Simulation summary

When RbAgMoBr6 [C2/c] is calculated with r2SCAN+U+rVV10, the volume is 34 Å³ per atom. When Rb$_{3}$Mn$_{2}$Se$_{4}$ [C2/c, monoclinic] is calculated with r2SCAN+rVV10, the volume is 31 Å³ per atom. When Cs2TlScI6 [R-3] is calculated with r2SCAN+rVV10, the volume is 45 Å³ per atom. When RbTlNpBr$_{6}$ [P-31c, trigonal] is calculated with r2SCAN+rVV10, the volume is 39 Å³ per atom. We ran r2SCAN meta-GGA on K$_{2}$W$_{3}$O$_{9}$(TeO$_{3}$) [P2$_{1}$/c, monoclinic] and found that its volume is 15 Å³ per atom. Experimentally, K2W3O9(TeO3) (P21/c) has a volume of 15.08 Å³/atom (diffraction). We ran r2SCAN+rVV10 on HfGeTe$_{3}$ [Pnma, orthorhombic] and found that its volume is 32 Å³ per atom. When Zr3TiCo3 [C2/m] is calculated with r2SCAN meta-GGA, the volume is 16 Å³ per atom. When Sc$_{4}$TiAu$_{5}$ [P4/mmm, tetragonal] is calculated with r2SCAN meta-GGA, the volume is 19 Å³ per atom. We ran r2SCAN meta-GGA on Mn$_{4}$ZnGaC$_{2}$ [P-6m2, hexagonal] and found that its volume is 11 Å³ per atom. When Sc$_{2}$ZrZn [P4mm, tetragonal] is calculated with r2SCAN meta-GGA, the volume is 22 Å³ per atom. We ran r2SCAN meta-GGA on WMnCoIr [Pmmm, orthorhombic] and found that its volume is 13 Å³ per atom. When Sr$_{8}$As$_{5}$Cl [I-4, tetragonal] is calculated with r2SCAN+rVV10, the volume is 30 Å³ per atom. When Ni$_{4}$Cu$_{3}$ [I4/mmm, tetragonal] is calculated with r2SCAN meta-GGA, the volume is 11 Å³ per atom. We ran r2SCAN+rVV10 on Cr$_{2}$RhTe$_{6}$ [P-31m, trigonal] and found that its volume is 25 Å³ per atom. We ran r2SCAN meta-GGA on Sr$_{4}$AgSn$_{3}$ [Pmm2, orthorhombic] and found that its volume is 35 Å³ per atom. We ran r2SCAN+U on PbMgNiO$_{4}$ [Imma, orthorhombic] and found that its volume is 12 Å³ per atom. We ran r2SCAN meta-GGA on K$_{2}$HfTiO$_{5}$ [Cmc2$_{1}$, orthorhombic] and found that its volume is 15 Å³ per atom. We ran r2SCAN meta-GGA on LuAM [P2$_{1}$/c, monoclinic] and found that its volume is 13 Å³ per atom. We ran r2SCAN meta-GGA on Ag$_{6}$In$_{3}$Ga$_{2}$ [P-1, triclinic] and found that its volume is 20 Å³ per atom. We ran r2SCAN meta-GGA on La$_{2}$Pt$_{4}$BiSb$_{3}$ [P-4m2, tetragonal] and found that its volume is 24 Å³ per atom. We ran r2SCAN meta-GGA on Li$_{2}$CoIn$_{8}$ [P4/mmm, tetragonal] and found that its volume is 22 Å³ per atom. We ran r2SCAN+rVV10 on Na$_{2}$CeGeTe$_{4}$ [P2/m, monoclinic] and found that its volume is 31 Å³ per atom. We ran r2SCAN meta-GGA on LaMg4Ga2 [P42/mnm] and found that its volume is 23 Å³ per atom. We ran r2SCAN meta-GGA on Sn(AsO$_{4}$)(OH) [P-1, triclinic] and found that its volume is 12 Å³ per atom.